- ordered Zr0.5Hf0.5O2 (#119): DFT-HSE06 theoretical band gap 5.75 eV
- CdI2-type stannic selenide: GW (G0W0@PBE) (remark: doubtful: the step to a band edge, which was taken from another method's bands, may not hold here) theoretical smallest direct gap 0.937 eV; vs expt.: smallest direct gap = 1.97 eV (CdI2 type, single crystal, 77 K, allowed direct transitions, optical absorption edge)
- B2NP (#115): GFN1-xTB (tight binding) bulk modulus 235 GPa
- ZrNb2CN2 (#139), +3% biaxial strain in the (110) plane, other dimensions held: DFT-PBEsol density of states within about 0.2 eV of the Fermi level 0.424 states/eV per atom, energy relative to the unstrained cell 41.79 meV/atom, mean in-plane stress, positive in tension 18.48 GPa
- VNbO4 (#65), on the lattice of TaNbO4: LAK density of states within about 0.2 eV of the Fermi level 0.334 states/eV per atom, spin polarisation near the Fermi level 80.81 %, largest spin moment on one atom 1.608 μB
- HfNCl (R-3m), +2.4% biaxial strain in the (0001) plane, other dimensions held: PET-OMAD-S+D3(BJ) (machine-learned potential) energy relative to the unstrained cell 16.14 meV/atom, mean in-plane stress, positive in tension 6.271 GPa
- elemental gallium-II (#220), +1.6% uniaxial strain along [111]: DFT-r2SCAN volume 17.9 Å³/atom; vs expt.: unstrained Ga (Cmcm): volume = 18.68 Å³/atom (257 K, diffraction)
- Na2YAuCl6 (#225): WC hole mass (harmonic mean over directions) 0.802 m_e